Within PBEsol, In2Ba2O5 [C2/m, no. 12] is found to have a volume per atom of 16.9 Å³/atom. In the lab, In2Ba2O5 (Ima2) shows a volume of 16.97 Å³/atom (diffraction).

Within r²SCAN, the U2O2Te(101) surface [I4/mmm, no. 139] (7.4 Å thick) is found to have an electron affinity (EA) of 2.27 eV.

the Cr2GdSi2(100) surface [I4/mmm, no. 139] (5.7 Å thick) was studied in PBEsol (remark: doubtful), where its magnetization M equals 1.90 μB/atom.

A P substitutional on N (P_N) in Mn6CN2 [P-31m, no. 162] (1/6 substitution) was studied in PBEsol, where its substitutional energy equals 1.96 eV.

Within MACE-MPA-0 (machine-learned potential), a Pd substitutional on Nb (Pd_Nb) in Au2Nb [P6/mmm, no. 191] (1/9 substitution) is found to have a substitutional energy of 1.06 eV.

Within BLYP, W is found to have a DOS near EF (about ±0.4 eV) of 0.496 states/eV per atom.

Within HISS+SOC, the LiSbS(010) surface [P2_1/m, no. 11] (10.9 Å thick) (remark: doubtful) is found to have a vacuum work function of 4.37 eV.

Within HSE06, Sn2PdRuTa2 [I-42d, no. 122] is found to have a volume per atom of 19.5 Å³/atom.

The (101) surface of KRh2P2 [I4/mmm] (7.4 Å film) was studied in PET-OMAD-S (machine-learned potential), where its surface energy σ equals 1.04 J m⁻².

A (110) film of FePd2Zn (about 8 Å thick, with Ag for the outermost Zn) was studied in PBEsol, where its average distance from each atom to its closest neighbor equals 2.548 Å, its distance between the outermost atomic planes equals 6.558 Å and its shortest interatomic distance between a substituted site and the remainder of the film equals 2.814 Å.

Within HSE06, a Ca substitutional on Y (Ca_Y) in orthorhombic YLaO3 (1/8 substitution) (remark: doubtful: the k-mesh, or the interpolation on it, may be too coarse) is found to have a theoretical maximum bandgap in the neighbourhood of the Fermi energy of 6.131 eV and a theoretical gap between the highest occupied and lowest unoccupied levels of 0.000 eV.

the Zn4Pt5W(101) surface [P4/mmm, no. 123] (5.5 Å thick) was studied in r²SCAN, where its DOS near EF (about ±0.2 eV) equals 0.398 states/eV per atom.

Within r²SCAN+rVV10, Co substituting for Cr (site 2 of 2) in SrYCr2O8 [I-4m2] (1 in 6) is found to have a DOS near EF (about ±0.4 eV) of 0.342 states/eV per atom, a spin polarisation in the vicinity of the Fermi level of 49.07 %, a total spin moment per cell of 5.934 μ_B and a maximum local spin moment of 3.065 μ_B.

A 2D form of Ge3As2P [C2/m, no. 12] (2 monolayers) was studied in rVV10, where its cleaving energy equals 0.48 J m⁻².

Within MS1, ReUB4 [Cmmm, no. 65] (remark: doubtful: it includes the strain energy of another functional's geometry) is found to have an E_form of -0.42 eV/atom.

Within HSE06, Sc4GeS3 [I4/mmm, no. 139] is found to have a theoretical band-gap energy of 0.00 eV.